Calculated properties

| compound | symmetry | system | measured | functional | result |
|---|---|---|---|---|---|
| tetragonal NbO5As | P4/n | - | - | G0W0 from r²SCAN | complexity factor of the electrons by G0W0 1.6; electron mass by G0W0, in the lightest direction 0.64 mₑ; electron mass by G0W0, in the heaviest direction 6.04 mₑ; assured complexity factor of the electrons by G0W0 1.6; assured density-of-states mass of the electrons by G0W0 1.27 mₑ |
| trigonal LiAsTeO6 | P-31c | - | - | Boltzmann equation in the hybrid HSE06 | mean width of the phonons, as a share of their frequency, in HSE06 at 300 K 16.0 % |
| orthorhombic ReMg3N4 | Pmn21 | - | - | r2SCAN | shear modulus 52 GPa; Young's modulus 137 GPa |
| orthorhombic Ta2AlO6 | Cmmm | - | - | r²SCANh | magnetic moment 0.0 μB per atom |
| orthorhombic Ga2Mn5Si | Cmcm | double counting: fixed, bands: r2scan, kelvin: 600 | - | r²SCAN+DMFT at 600 K with a fixed double counting, paramagnetic, with an assumed rate for phonons | paramagnet's resistivity at 600 K by DMFT 200 μΩ cm; paramagnet's Seebeck coefficient at 600 K by DMFT -7 μV/K |
| hexagonal Pb3CdZr5 | P63/mcm | - | - | the bands' velocities (r²SCAN, with PBEsol's spin-orbit correction) | plasma energy in r2SCAN, with any correction for spin-orbit coupling 2.52 eV |
| LiBeAs | P4/nmm | - | volume 14.57 Å³/atom (diffraction) | HSE06 | volume 14 Å³ per atom |
| hexagonal AuLuS2(11-20) surface | P63/mmc | - | - | r2SCAN | surface energy 0.6 J/m² |